DFT results

formula & space group & case & theory & result & experiment \\
\hline
YOsB2 & Pnma & - & r2SCAN & bulk modulus 215 GPa & - \\
rock-salt NbC & Fm-3m & - & r2SCAN & volume 11 Å³/atom & volume 11.16 Å³/atom (diffraction) \\
K$_2$CaH$_4$ & I4/mmm, no. 139 & gap: HSE06, wavelength: 589, thickness: 500 & r2SCAN with independent particles and HSE06's gap & spread of the onset of absorption between polarisations 0.01 eV; absorption coefficient at 589 nm 0.00 per μm; limiting solar efficiency of a film 500 nm thick 0.0 %; electronic permittivity by independent particles 2.62; Abbe number 20.3 & - \\
Ca$_4$MnF$_{10}$ & I4/m, no. 87 & - & r2SCAN+U & energy of formation -4.0 eV/atom & - \\